DFT results

With DFT-r2SCAN, we obtain for NbTa5C6 (C2/m) an average volume per atom of 11.1 Å³/atom.

With DFT-r2SCAN, we obtain for a randomly substituted solid solution of CuBxFe1−xS2 (x = 0.25) (I-42d) an average volume per atom of 17.0 Å³/atom.

Calculations on a randomly substituted solid solution of RuxCo1−xSi (x = 0.5) (P2_13) with DFT-r2SCAN (remark: Its Co was calculated without spin, though such an ion may have a moment. In our three tests the state with spin was the lower, so these values may be a wrong state's) yield an average volume per atom of 11.9 Å³/atom.

With DFT-r2SCAN, we obtain for a randomly substituted solid solution of (ZnxMg1−x)2PN3 (x = 0.1) (Cmc2_1) an average volume per atom of 10.8 Å³/atom.

Calculations on VY3O6 (R-3) with r²SCAN+U yield an average volume per atom of 13.6 Å³/atom.

With r²SCAN+U, we obtain for MoO5P (Cc) an average volume per atom of 12.4 Å³/atom. Measurements on MoO5P (Cc) find a volume of 12.23 Å³/atom (300 K, diffraction).

Calculations on hexavanadium tridecaoxide (Fmmm) with r²SCAN+U yield an average volume per atom of 11.4 Å³/atom. In the lab, V6O13 (Pc) shows a volume of 11.52 Å³/atom (95 K, diffraction).

Calculations on a random alloy of GaAs0.964N0.036 (F-43m) with DFT-r2SCAN yield an average volume per atom of 22.2 Å³/atom.

With r²SCAN+U, we obtain for a randomly substituted solid solution of GdxCa1−xTiO3 (x = 0.25) (Pnma) an average volume per atom of 11.3 Å³/atom.

Calculations on a randomly substituted solid solution of SexFe1−xO2 (x = 0.938) (P4_2/mbc) with r²SCAN+rVV10 (remark: The cell didn't keep the structure that is given, since its atoms moved up to 1.2 Å from their sites and it was strained by 5%, so its values are those of a distorted form) yield an average volume per atom of 14.4 Å³/atom.

With r²SCAN+U, we obtain for a randomly substituted solid solution of La2NiPt0.5Mn0.5O6 (P2_1/c) an average volume per atom of 12.1 Å³/atom.

Calculations on a randomly substituted solid solution of Ca(VxRh1−x)2O4 (x = 0.25) (Pnma) with r²SCAN+U yield an average volume per atom of 10.8 Å³/atom.